Calculated properties

crystal  space group  system  functional  remark  result  measured
TiNbSiGe  Pmm2  -  r²SCAN  -  density of states within about 0.2 eV of the Fermi level 0.486 states/eV per atom  -
Ti  Fm-3m  -  GGA-PBEsol  -  density of states within about 0.2 eV of the Fermi level 1.650 states/eV per atom; mean Fermi velocity 3.559 10⁵ m/s; shear modulus (Hill average) 37.45 GPa; Young's modulus (Hill average) 101.3 GPa; elastic constant C11 140.0 GPa; elastic constant C12 102.4 GPa  Ti (P63/mmc): shear modulus 44 GPa, Young's modulus 120 GPa (polycrystal, 99.4 wt.% purity)
La3Si2  P4/mbm  under biaxial strain of -1% in the (110) plane  RPBE  -  density of states within about 0.2 eV of the Fermi level 1.085 states/eV per atom  -
FeCo2Pt  Fm-3m  on the lattice of FeCo2Ge  GGA-PBE  -  density of states within about 0.2 eV of the Fermi level 1.362 states/eV per atom; mean Fermi velocity 2.435 10⁵ m/s; spin polarisation near the Fermi level -76.31 %; largest spin moment on one atom 2.713 μB; Drude plasma energy (mean over directions) 6.029 eV; resistivity times mean free path, ρλ (mean over directions) 6.114 10⁻¹⁶ Ω m²  -
Sr2BiNbO6  P4/mmm  -  r²SCAN  -  density of states within about 0.2 eV of the Fermi level 0.124 states/eV per atom  -
CSi7  Cm  -  GFN1-xTB (tight binding)  -  density of states within about 0.2 eV of the Fermi level 0.036 states/eV per atom  -
HgBa2CdO4  P4/mmm  -  PW91  -  density of states within about 0.2 eV of the Fermi level 0.150 states/eV per atom  -
RbBiO3  Pm-3m  -2.4% uniaxial strain along [110], other dimensions held  GGA-PBEsol  doubtful  density of states within about 0.2 eV of the Fermi level 0.392 states/eV per atom  -